First-principles data

Ga2Te5 (Cmc21)
functional: r²SCAN+rVV10
bulk modulus B: 20 GPa

wurtzite BP (P6_3mc, #186)
functional: r2SCAN
bulk modulus B: 170 GPa
expt.: BP (F-43m): bulk modulus = 172 GPa

monoclinic Cd2ZnInGaAs2Se2S (Cm, #8)
functional: r2SCAN
bulk modulus B: 60 GPa

rhombohedral WSeS (R3m, #160)
functional: r²SCAN+rVV10
bulk modulus B: 56 GPa

Cu2ZnSnSe2S2 (Fmm2)
functional: r2SCAN
bulk modulus B: 70 GPa

LiPt4Te4 (R-3m)
functional: r²SCAN+D4
bulk modulus B: 66 GPa

AlSi2P (R3m)
functional: r²SCAN+rVV10
bulk modulus B: 93 GPa

cubic NbW3C3 (Pm-3m, #221)
functional: PBEsol
bulk modulus B: 356 GPa

orthorhombic La3SbO3 (Fmmm, #69)
functional: r2SCAN
bulk modulus B: 61 GPa

cubic La6YCd (Fm-3m, #225)
functional: PBEsol
bulk modulus B: 35 GPa

orthorhombic CdAl2Te4 (Pmm2, #25)
functional: r²SCAN+rVV10
bulk modulus B: 32 GPa

rhombohedral Tl4GaSi3Te9 (R-3m, #166)
functional: r²SCAN+rVV10
bulk modulus B: 15 GPa